First-principles data

formula, space group, system, lab value, theory, mean atomic volume [A^3/atom]
SiTe₃S, No. 8, -, -, LDA, 26.6
TiAl₂, No. 65, -, volume = 16.09 Å³/atom (diffraction), GGA-PBE, 16.0
Mo3WS8, P-6m2, -, -, rev-vdW-DF2, 17.9
Ta₃Co₈Al, No. 160, pressurized to 5 GPa, -, EAM (force field), 12.7
SnPbSi, No. 8, -, -, PET-OMat-S (machine-learned potential), 32.5
CeMg, Pm-3m, +1.6% uniaxial strain along [001], unstrained CeMg (Pm-3m): volume = 29.61 Å³/atom (diffraction), GGA-PBE, 29.7
La₃LuO₆, No. 6, -, -, PET-OMat-S (machine-learned potential), 16.0
HfNbP₂, No. 187, under uniaxial strain of +1.5% in the [1-100] direction, -, GGA-PBEsol, 16.8